Calculated properties

Measurements on KCrF3 (monoclinic perovskite (I112/m), C2/m) find an ordered moment of 3.34 μB (for Cr, 10 K, neutron powder diffraction). GGA-PBE predicts that KCrF₃ (No. 152) has a maximum on-site magnetic moment of 3.08 μ_B, a μ_0M_s of 0.62 T and an energy of the lowest non-ferromagnetic order relative to the ferromagnetic state of 19 meV per magnetic atom.
r²SCAN gives NaTiO₂ (No. 59) a maximum on-site magnetic moment of 0.57 μ_B, a μ_0M_s of 0.00 T, an unsigned degree of spin polarisation at E_F of 0.0 % and an energy of the lowest non-ferromagnetic order relative to the ferromagnetic state of -50 meV per magnetic atom.
r²SCAN predicts that Mn2Rh4PbGe (P4/nmm) has a maximum on-site magnetic moment of 4.05 μ_B, a μ_0M_s of 0.88 T, an unsigned degree of spin polarisation at E_F of 8 % and an energy of the lowest non-ferromagnetic order relative to the ferromagnetic state of 5 meV per magnetic atom.
r²SCAN gives V₅Be₂B₄ (No. 71) a maximum on-site magnetic moment of 0.74 μ_B, a μ_0M_s of 0.00 T, an unsigned degree of spin polarisation at E_F of 0.0 % and an energy of the lowest non-ferromagnetic order relative to the ferromagnetic state of -9 meV per magnetic atom.
r2SCAN+U predicts that NaCuNiF₆ (No. 4) has a maximum on-site magnetic moment of 1.54 μ_B, a μ_0M_s of 0.00 T, an unsigned degree of spin polarisation at E_F of 100 % and an energy of the lowest non-ferromagnetic order relative to the ferromagnetic state of -65 meV per magnetic atom.
r²SCAN gives Mn₂Co₄GaAs (No. 123) a maximum on-site magnetic moment of 3.20 μ_B, a μ_0M_s of 1.27 T, an unsigned degree of spin polarisation at E_F of 75 % and an energy of the lowest non-ferromagnetic order relative to the ferromagnetic state of 91 meV per magnetic atom.
r²SCAN predicts that UPt₂GaSi (No. 107) has a maximum on-site magnetic moment of 2.54 μ_B, a μ_0M_s of 0.00 T, an unsigned degree of spin polarisation at E_F of 0.0 % and an energy of the lowest non-ferromagnetic order relative to the ferromagnetic state of -25 meV per magnetic atom.
PBE+U gives Sr₂CrRuO₆ (No. 36) a maximum on-site magnetic moment of 2.21 μ_B, a μ_0M_s of 0.00 T and an energy of the lowest non-ferromagnetic order relative to the ferromagnetic state of -250 meV per magnetic atom.
r2SCAN+rVV10 gives MgMnO₂(OH)₂ (No. 14) a maximum on-site magnetic moment of 2.53 μ_B, a μ_0M_s of 0.00 T and an energy of the lowest non-ferromagnetic order relative to the ferromagnetic state of -3 meV per magnetic atom.
r2SCAN+rVV10 predicts that Ag₃FeCl₆ (No. 14) has a maximum on-site magnetic moment of 3.91 μ_B, a μ_0M_s of 0.00 T and an energy of the lowest non-ferromagnetic order relative to the ferromagnetic state of -20 meV per magnetic atom.
GGA-PBE gives MnFeMoO6 (I212121) a maximum on-site magnetic moment of 3.19 μ_B, a μ_0M_s of 0.00 T and an energy of the lowest non-ferromagnetic order relative to the ferromagnetic state of -308 meV per magnetic atom.
r2SCAN+U gives FeCrRh2O6 (R3) a maximum on-site magnetic moment of 3.90 μ_B and an energy of the lowest non-ferromagnetic order relative to the ferromagnetic state of -44 meV per magnetic atom.
In experiments on MoF3 (distorted ReO3 type, R-3c), the ordered moment is 3 μB (for Mo). r²SCAN predicts that MoF₃ (No. 190) has a maximum on-site magnetic moment of 1.45 μ_B, a μ_0M_s of 0.00 T and an energy of the lowest non-ferromagnetic order relative to the ferromagnetic state of -145 meV per magnetic atom.
r2SCAN+U gives LuCoO₃ (No. 164) (remark: the magnetic order is undecided) a maximum on-site magnetic moment of 1.90 μ_B, a μ_0M_s of 0.00 T, an unsigned degree of spin polarisation at E_F of 0.0 % and an energy of the lowest non-ferromagnetic order relative to the ferromagnetic state of -1 meV per magnetic atom.
r2SCAN+U predicts that CoSc2RuO6 (R3) has a maximum on-site magnetic moment of 2.60 μ_B, a μ_0M_s of 0.00 T and an energy of the lowest non-ferromagnetic order relative to the ferromagnetic state of -4 meV per magnetic atom.
r²SCAN predicts that Th2Fe2Co15 (R-3m) has a maximum on-site magnetic moment of 2.92 μ_B, a μ_0M_s of 1.36 T, an unsigned degree of spin polarisation at E_F of 60 % and an energy of the lowest non-ferromagnetic order relative to the ferromagnetic state of 112 meV per magnetic atom.
r²SCAN predicts that NpIr₂Sn₂ (No. 129) (remark: the magnetic order is undecided) has a maximum on-site magnetic moment of 3.87 μ_B, a μ_0M_s of 0.00 T, an unsigned degree of spin polarisation at E_F of 0.0 % and an energy of the lowest non-ferromagnetic order relative to the ferromagnetic state of -3 meV per magnetic atom.
r2SCAN+D4 gives CuBrCl (No. 36) a maximum on-site magnetic moment of 0.52 μ_B, a μ_0M_s of 0.00 T and an energy of the lowest non-ferromagnetic order relative to the ferromagnetic state of -19 meV per magnetic atom.
r²SCAN predicts that CrPdP (No. 62) has a maximum on-site magnetic moment of 3.12 μ_B, a μ_0M_s of 0.84 T, an unsigned degree of spin polarisation at E_F of 38 % and an energy of the lowest non-ferromagnetic order relative to the ferromagnetic state of 95 meV per magnetic atom.
r2SCAN+rVV10 predicts that FeWCl₇ (No. 40) has a maximum on-site magnetic moment of 3.53 μ_B, a μ_0M_s of 0.00 T and an energy of the lowest non-ferromagnetic order relative to the ferromagnetic state of -51 meV per magnetic atom.
r2SCAN+U gives RbCrO₂ (No. 166) (remark: the magnetic order is undecided) a maximum on-site magnetic moment of 2.53 μ_B, a μ_0M_s of 0.67 T and an energy of the lowest non-ferromagnetic order relative to the ferromagnetic state of 0.0 meV per magnetic atom.
GGA-PBE predicts that Ca₂VCl₆ (No. 148) has a maximum on-site magnetic moment of 2.44 μ_B, a μ_0M_s of 0.13 T and an energy of the lowest non-ferromagnetic order relative to the ferromagnetic state of 0.0 meV per magnetic atom.
As measured, CsVBr3 (P63/mmc) has an ordered moment of 1.87 μB (for V, neutron diffraction). GGA-PBE predicts that CsVBr₃ (No. 194) has a maximum on-site magnetic moment of 2.39 μ_B, a μ_0M_s of 0.00 T and an energy of the lowest non-ferromagnetic order relative to the ferromagnetic state of -147 meV per magnetic atom.
r²SCAN predicts that NaMnAlAs₂ (No. 25) has a maximum on-site magnetic moment of 3.88 μ_B, a μ_0M_s of 0.00 T and an energy of the lowest non-ferromagnetic order relative to the ferromagnetic state of -248.3 meV per magnetic atom.